Crystal; Space group; System; Theory; Remark; Result; lab value
GaPSiTe; P3m1; -; PET-OMat-S+D3(BJ) (machine-learned potential); without LO-TO splitting; top optical phonon 437 cm-1; -
epsilon-Bi2O3; Pccn; -; r2SCAN meta-GGA; -; "lowest optical phonon at the zone centre (negative if imaginary) 32.09 cm⁻¹; mean electronic relative permittivity 5.128; long-wavelength refractive index (mean over directions) 2.265"; Bi2O3 (P21/c): refractive index 2.45 (at 589 nm)
Ni3Sn-type InNi₃; -; +3% equibiaxial strain in (112̄0); r2SCAN meta-GGA; -; theoretical band gap 0.00 eV; unstrained InNi3 (P63/mmc): band gap 0 eV (a metal, no gap)
CsLi₂Mg₂O₄Rb; Cm; -; r2SCAN meta-GGA; -; "mean distance from Cs to its 20 nearest neighbours 3.390 Å; mean distance from Rb to its 20 nearest neighbours 3.352 Å"; -
Ta2NbIn; P4/mmm; -; OFR2; doubtful; mean Fermi velocity 3.473 10⁵ m/s; -
Pt2AuMg3; P4/mmm; at 3 GPa; r2SCAN+SOC; -; theoretical band gap 0.00 eV; -
LaN₆W₂Y; Amm2; -; r2SCAN meta-GGA; -; static permittivity 19.8; -
AsAu₂BiCa₂; P3m1; -; PET-MAD-S 1.6 (machine-learned potential); -; bulk modulus 51 GPa; -
La3ZnN3; P4/mmm; -; DFT (PBEsol); -; bulk modulus 116 GPa; -
HfS2; Pca21; -; HSE06 hybrid DFT; -; theoretical smallest direct gap 2.336 eV; -
ordered Ge₀.₃Si₀.₇; Imm2; +1% [010] uniaxial strain, lateral dimensions fixed; Tersoff (force field); without LO-TO splitting; top optical phonon 518 cm-1; Ge0.3Si0.7 (alloy, Fd-3m): highest zone-centre phonon 499 cm⁻¹ (film, Raman)
Li₂NaRbSe₂; P4mm; -; PET-OMat-S (machine-learned potential); -; lowest optical phonon at the zone centre (negative if imaginary) 65.44 cm⁻¹; -
MoO₃; P6₃; +2.4% equibiaxial strain in (101̄0); r2SCAN meta-GGA; -; "lowest optical phonon at the zone centre (negative if imaginary) 139.7 cm⁻¹; mean electronic relative permittivity 5.351; long-wavelength refractive index (mean over directions) 2.313"; unstrained MoO3 (Pnma): electronic permittivity 5 (300 K, average over directions), refractive index 2.3
Mg₂Pb₃; R3̄m; shear strain of +1.2% between the [0001] and [112̄0] directions; EAM (force field); doubtful: it relaxed to a cell whose proportions differ from the given one's by over 8%; lowest optical phonon at the zone centre (negative if imaginary) 23.76 cm⁻¹; -
C₄V₃W; Amm2; using the WSi₃C₄ cell parameters; r2SCAN meta-GGA; -; density of states within about 0.2 eV of the Fermi level 0.662 states/eV per atom; -
Ag₂Bi₂Cs₃Rb; Pm; -; WC; -; theoretical band gap 0.69 eV; -